{"formula": "Cs2AgBiBr6", "sg": "Fm-3m", "xc": "DFT (r2SCAN)", "computed min. direct gap [eV]": 2.689, "observed": "Cs2AgBiBr6 (Fm-3m): smallest direct gap 2.5 eV (film, optical absorption)"}
{"formula": "RbInSe2", "sg": "R-3m", "xc": "HSE06@PBE", "computed min. direct gap [eV]": 2.077}
{"formula": "PbZnS2", "sg": "P-4m2, No. 115", "case": "with the lattice vectors of CdZnS2", "xc": "HSE06@PBE", "computed min. direct gap [eV]": 2.136}
{"formula": "CuAu-ordered InGaP2", "sg": "P-4m2, No. 115", "case": "(001) biaxial strain, ε = +1%", "xc": "rSCAN", "computed min. direct gap [eV]": 1.291, "observed": "unstrained Ga0.5In0.5P (alloy, F-43m): band gap 1.9 eV (298 K, direct, random alloy (disordered Ga/In))"}